Calculated properties

* CoB [Cmcm, No. 63], [100] axis strained by +2.4%, remaining dimensions unchanged: PET-OMat-S (machine-learned potential) E(ε) − E(0) 5.201 meV per atom, σ (uniaxial, tension positive) 8.779 GPa
* TiHfO4 [C2/m, No. 12]: PBE lattice parameter along the a axis 10.99 Å, unit cell dimension b 3.958 Å, lattice parameter c 7.723 Å, D_calc 6.128 g cm⁻³, mean nearest-neighbour distance 1.953 Å, lattice parameter β (conventional cell) 110.4 deg; vs measured: TiHfO4 (Pbcn): density 7.21 g/cm³
* Mg3Na2Te4 [P-43m, No. 215]: LDA hole effective mass mh* harmonically averaged over directions 0.484 m_0, G_VRH 8.44 GPa, VRH-averaged elastic modulus E 23.12 GPa, elastic tensor component C11 41.95 GPa, elastic tensor component C12 23.63 GPa
* RbCaNi4As4 [P4/mmm]: PBE maximum spin magnetic moment on a single atom 0.000 Bohr magnetons
* AlGa2LuO6 [Cm, No. 8]: SevenNet-l3i5 (machine-learned potential) G_VRH 63.70 GPa, VRH-averaged elastic modulus E 166.0 GPa, νH 0.303, polycrystalline longitudinal sound velocity 6.048 km s⁻¹, isotropic aggregate VS 3.215 km s⁻¹, θD from elastic constants 470.0 K
* W2S3Se, two-dimensional (2D) nanosheet, in the Re2S3Se lattice: RPBE (remark: doubtful) E_vac − E_VBM 5.56 eV
* PbWO4 [I41/amd]: PET-MAD-S 1.6 (machine-learned potential) cell volume per atom 17.3 Å³ per atom; vs measured: PbWO4 (I41/a): volume 15.04 Å³/atom (290 K, diffraction)
* B4NPAs2 [Pmm2, No. 25]: GFN1-xTB (tight binding) cell volume per atom 14.4 Å³ per atom
* Co6TiTa [P-6m2, No. 187], in the TaVCo6 lattice: MS2 density of states within about 0.2 eV of the Fermi energy 0.664 states/eV per atom
* HfMoS4 [Cm]: optB88-vdW cell volume per atom 19.9 Å³ per atom
* Ta3O7F [Cmmm, No. 65]: PW91 cell volume per atom 12.3 Å³ per atom
* Al5P4As [I-4], -3% biaxial strain in the (001) plane: PBEsol calculated direct gap Eg,dir 1.468 eV
* AlGa2InSb4 [R3m, No. 160], under biaxial strain of +3% in the (0001) plane: PET-MAD-S 1.6 (machine-learned potential) cell volume per atom 32.0 Å³ per atom
* rock-salt YS [Fm-3m, No. 225]: PBEsol cell volume per atom 20.3 Å³ per atom; vs measured: volume 20.65 Å³/atom (diffraction)
* In [Fm-3m, No. 225]: RPBE density of states within about 0.2 eV of the Fermi energy 0.495 states/eV per atom, elastic tensor component C11 27.21 GPa, elastic tensor component C12 27.66 GPa, elastic tensor component C44 5.20 GPa
* AlInN2 [P3m1, No. 156]: PBEsol lattice parameter along the a axis 3.307 Å, lattice parameter c 5.449 Å, D_calc 5.463 g cm⁻³, mean nearest-neighbour distance 1.953 Å, shortest N–neighbor distance in the first coordination shell 1.866 Å, d_max from N to its first coordination shell 2.177 Å